Simulation summary

We ran PET-OMAD-S (machine-learned potential) on La4Ag3Zn (P4/mmm) and found that its elastic constant C44 is 20.53 GPa, its Poisson's ratio (Voigt–Reuss–Hill average) is 0.398, its isotropic aggregate VP is 2.980 km s⁻¹, its shear sound speed (polycrystalline) is 1.229 km s⁻¹ and its Debye temperature from elastic constants is 139.6 K.
When Hg3S2Te (I-4m2, No. 119) is calculated with Stillinger-Weber (force field), the elastic constant C44 is 24.01 GPa, the Poisson's ratio (Voigt–Reuss–Hill average) is 0.356, the isotropic aggregate VP is 3.170 km s⁻¹, the shear sound speed (polycrystalline) is 1.500 km s⁻¹ and the Debye temperature from elastic constants is 166.2 K.
When ordered Cd0.4Zn0.6S0.6Te0.4 (R3m, No. 160) is calculated with PET-OMAD-S (machine-learned potential), the elastic constant C44 is 17.86 GPa, the Poisson's ratio (Voigt–Reuss–Hill average) is 0.334, the isotropic aggregate VP is 3.987 km s⁻¹, the shear sound speed (polycrystalline) is 1.991 km s⁻¹ and the Debye temperature from elastic constants is 228.2 K.
When MgSc2SiO6 (R-3, No. 148) is calculated with MACE-MPA-0 (machine-learned potential), the elastic constant C44 is 75.70 GPa, the Poisson's ratio (Voigt–Reuss–Hill average) is 0.235, the isotropic aggregate VP is 8.246 km s⁻¹, the shear sound speed (polycrystalline) is 4.855 km s⁻¹ and the Debye temperature from elastic constants is 738.6 K.
We ran DFT (PBEsol) on hexagonal MoSi2 and found that its elastic constant C44 is 148.8 GPa, its Poisson's ratio (Voigt–Reuss–Hill average) is 0.210, its isotropic aggregate VP is 8.258 km s⁻¹, its shear sound speed (polycrystalline) is 5.002 km s⁻¹ and its Debye temperature from elastic constants is 695.6 K. When MoSi2 (I4/mmm) is measured, the Poisson's ratio is 0.17 (298 K, approximate value) and the Debye temperature is 759 K (single crystal, from elastic constants, from pulse-echo elastic constants at room temperature).
We ran PET-OMat-S (machine-learned potential) on YPtGe3 (I4mm, No. 107) and found that its elastic constant C44 is 10.77 GPa, its Poisson's ratio (Voigt–Reuss–Hill average) is 0.406, its isotropic aggregate VP is 3.773 km s⁻¹, its shear sound speed (polycrystalline) is 1.498 km s⁻¹ and its Debye temperature from elastic constants is 186.5 K.
We ran DFT (PBEsol) on Ga2Al4P3Sb3 (P3m1, No. 156) and found that its elastic constant C44 is 27.03 GPa, its Poisson's ratio (Voigt–Reuss–Hill average) is 0.279, its Vickers hardness (empirical model) is 4.956 GPa, its isotropic aggregate VP is 5.185 km s⁻¹, its shear sound speed (polycrystalline) is 2.869 km s⁻¹ and its Debye temperature from elastic constants is 327.7 K.
When ordered Mg0.4Zn0.6S0.2Se0.8 (R3m, No. 160) is calculated with PET-OMat-S (machine-learned potential), the elastic constant C44 is 18.18 GPa, the Poisson's ratio (Voigt–Reuss–Hill average) is 0.317, the isotropic aggregate VP is 4.494 km s⁻¹, the shear sound speed (polycrystalline) is 2.328 km s⁻¹ and the Debye temperature from elastic constants is 268.3 K.
When In2Al5As7 (R3m, No. 160) is calculated with PET-MAD-S 1.6 (machine-learned potential), the elastic constant C44 is 30.74 GPa, the Poisson's ratio (Voigt–Reuss–Hill average) is 0.271, the Vickers hardness (empirical model) is 5.230 GPa, the isotropic aggregate VP is 5.054 km s⁻¹, the shear sound speed (polycrystalline) is 2.832 km s⁻¹ and the Debye temperature from elastic constants is 323.5 K.
When NbPt2Cu (P4/mmm, No. 123) is calculated with DFT (PBEsol), the elastic constant C44 is -2.85 GPa, the direction-averaged ωp is 5.079 eV, the ħω_p,ab is 4.538 eV, the unscreened plasma frequency along c is 6.017 eV, the orientationally averaged ρλ figure of merit is 6.992 10⁻¹⁶ Ω m² and the bulk resistivity × MFP, basal plane is 8.749 10⁻¹⁶ Ω m².
When NbRuRhAl (P4mm, No. 99) is calculated with PET-MAD-S 1.6 (machine-learned potential), the elastic constant C44 is 85.07 GPa, the Poisson's ratio (Voigt–Reuss–Hill average) is 0.365, the isotropic aggregate VP is 5.464 km s⁻¹, the shear sound speed (polycrystalline) is 2.519 km s⁻¹ and the Debye temperature from elastic constants is 344.3 K.
We ran PET-MAD-S 1.6 (machine-learned potential) on LaGa6Si (P4/mmm, No. 123) and found that its elastic constant C44 is 39.89 GPa, its Poisson's ratio (Voigt–Reuss–Hill average) is 0.332, its isotropic aggregate VP is 4.187 km s⁻¹, its shear sound speed (polycrystalline) is 2.100 km s⁻¹ and its Debye temperature from elastic constants is 260.5 K.
We ran PET-MAD-S 1.6 (machine-learned potential) on SrSn2S3 (P-3m1, No. 164) and found that its elastic constant C44 is 42.67 GPa, its Poisson's ratio (Voigt–Reuss–Hill average) is 0.260, its isotropic aggregate VP is 4.587 km s⁻¹, its shear sound speed (polycrystalline) is 2.613 km s⁻¹ and its Debye temperature from elastic constants is 292.5 K.
When Nb4CN2 (I-4m2, No. 119) is calculated with PET-MAD-S 1.6 (machine-learned potential), the elastic constant C44 is 66.73 GPa, the Poisson's ratio (Voigt–Reuss–Hill average) is 0.317, the isotropic aggregate VP is 6.818 km s⁻¹, the shear sound speed (polycrystalline) is 3.531 km s⁻¹ and the Debye temperature from elastic constants is 510.5 K.
We ran MACE-MPA-0 (machine-learned potential) on BaCu4P2 (R-3m, No. 166) and found that its elastic constant C44 is 37.59 GPa, its Poisson's ratio (Voigt–Reuss–Hill average) is 0.337, its isotropic aggregate VP is 4.424 km s⁻¹, its shear sound speed (polycrystalline) is 2.194 km s⁻¹ and its Debye temperature from elastic constants is 285.2 K.
We ran MACE-MPA-0+D3(BJ) (machine-learned potential) on SiSbSe3 (R-3, No. 148) and found that its elastic constant C44 is 5.87 GPa, its highest Γ-point phonon frequency of the simulation cell is 488.6 cm⁻¹ and its Poisson's ratio (Voigt–Reuss–Hill average) is 0.292.
We ran PET-MAD-S 1.6 (machine-learned potential) on RaMgBiH (P3m1, No. 156) and found that its elastic constant C44 is 15.47 GPa, its Poisson's ratio (Voigt–Reuss–Hill average) is 0.313, its isotropic aggregate VP is 2.895 km s⁻¹, its shear sound speed (polycrystalline) is 1.511 km s⁻¹ and its Debye temperature from elastic constants is 163.1 K.
We ran SevenNet-l3i5 (machine-learned potential) on Mg3ZnSi2O8 (R-3m) and found that its elastic constant C44 is 94.04 GPa, its Poisson's ratio (Voigt–Reuss–Hill average) is 0.255, its isotropic aggregate VP is 8.669 km s⁻¹, its shear sound speed (polycrystalline) is 4.975 km s⁻¹ and its Debye temperature from elastic constants is 769.3 K.
When ordered Al0.25Ga0.75P0.75Sb0.25 (P3m1, No. 156) is calculated with GFN1-xTB (tight binding), the elastic constant C44 is 24.15 GPa, the Poisson's ratio (Voigt–Reuss–Hill average) is 0.299, the Vickers hardness (empirical model) is 4.595 GPa, the isotropic aggregate VP is 5.168 km s⁻¹, the shear sound speed (polycrystalline) is 2.769 km s⁻¹ and the Debye temperature from elastic constants is 321.1 K.
When HfGeN2O (I4mm, No. 107) is calculated with MACE-MPA-0 (machine-learned potential), the elastic constant C44 is 26.68 GPa and the Poisson's ratio (Voigt–Reuss–Hill average) is 0.365.
We ran HSE06 hybrid DFT on HfRuVSi2 (I-4m2, No. 119) (remark: doubtful) and found that its elastic constant C44 is 89.40 GPa.
When SrTlB2O6 (R-3, No. 148) is calculated with MACE-MPA-0 (machine-learned potential), the elastic constant C44 is 25.67 GPa, the Poisson's ratio (Voigt–Reuss–Hill average) is 0.346, the isotropic aggregate VP is 4.583 km s⁻¹, the shear sound speed (polycrystalline) is 2.223 km s⁻¹ and the Debye temperature from elastic constants is 311.8 K.
When Ge2SnN4 (R3m) is calculated with PET-MAD-S 1.6 (machine-learned potential), the elastic constant C44 is 118.6 GPa, the Poisson's ratio (Voigt–Reuss–Hill average) is 0.247, the Vickers hardness (empirical model) is 19.48 GPa, the isotropic aggregate VP is 7.463 km s⁻¹, the shear sound speed (polycrystalline) is 4.328 km s⁻¹ and the Debye temperature from elastic constants is 642.6 K.
When Mg2RuAl (P6_3/mmc, No. 194) is calculated with MACE-MPA-0 (machine-learned potential), the elastic constant C44 is 47.40 GPa, the Poisson's ratio (Voigt–Reuss–Hill average) is 0.263, the isotropic aggregate VP is 6.035 km s⁻¹, the shear sound speed (polycrystalline) is 3.425 km s⁻¹ and the Debye temperature from elastic constants is 432.7 K.
When ZnIn2SnSb4 (I-42m, No. 121) is calculated with DFT-LDA, the elastic constant C44 is 31.69 GPa, the Poisson's ratio (Voigt–Reuss–Hill average) is 0.284, the isotropic aggregate VP is 3.718 km s⁻¹, the shear sound speed (polycrystalline) is 2.042 km s⁻¹ and the Debye temperature from elastic constants is 213.7 K.
We ran MACE-MPA-0 (machine-learned potential) on ordered ZnGe0.5Si0.5As2 (I-4, No. 82) and found that its elastic constant C44 is 39.95 GPa, its Poisson's ratio (Voigt–Reuss–Hill average) is 0.308, its isotropic aggregate VP is 4.724 km s⁻¹, its shear sound speed (polycrystalline) is 2.487 km s⁻¹ and its Debye temperature from elastic constants is 291.7 K.
We ran PET-MAD-S 1.6 (machine-learned potential) on W3NbGeSi7 (P4mm, No. 99) and found that its elastic constant C44 is 180.1 GPa, its Poisson's ratio (Voigt–Reuss–Hill average) is 0.167, its isotropic aggregate VP is 6.626 km s⁻¹, its shear sound speed (polycrystalline) is 4.191 km s⁻¹ and its Debye temperature from elastic constants is 572.5 K.
When ordered HgS0.25Te0.75 (P3m1, No. 156) is calculated with Stillinger-Weber (force field), the elastic constant C44 is 14.26 GPa, the Poisson's ratio (Voigt–Reuss–Hill average) is 0.349, the isotropic aggregate VP is 2.915 km s⁻¹, the shear sound speed (polycrystalline) is 1.403 km s⁻¹ and the Debye temperature from elastic constants is 149.0 K.
When AgCd2BO4 (I-42m) is calculated with PET-OMat-S (machine-learned potential), the elastic constant C44 is 39.09 GPa, the Poisson's ratio (Voigt–Reuss–Hill average) is 0.395, the isotropic aggregate VP is 4.827 km s⁻¹, the shear sound speed (polycrystalline) is 2.011 km s⁻¹ and the Debye temperature from elastic constants is 288.4 K.
When MgLaNi2Si2 (P-3m1) is calculated with PET-OMat-S (machine-learned potential), the elastic constant C44 is 53.45 GPa, the Poisson's ratio (Voigt–Reuss–Hill average) is 0.270, the isotropic aggregate VP is 5.604 km s⁻¹, the shear sound speed (polycrystalline) is 3.146 km s⁻¹ and the Debye temperature from elastic constants is 405.2 K.
When GeBiSe3 (R-3, No. 148) is calculated with rVV10, the elastic constant C44 is 12.51 GPa and the Poisson's ratio (Voigt–Reuss–Hill average) is 0.285.
We ran MACE-MPA-0 (machine-learned potential) on Zr2PdPt3Al2 (P3m1, No. 156) and found that its elastic constant C44 is 59.46 GPa, its Poisson's ratio (Voigt–Reuss–Hill average) is 0.332, its isotropic aggregate VP is 4.864 km s⁻¹, its shear sound speed (polycrystalline) is 2.440 km s⁻¹ and its Debye temperature from elastic constants is 314.2 K.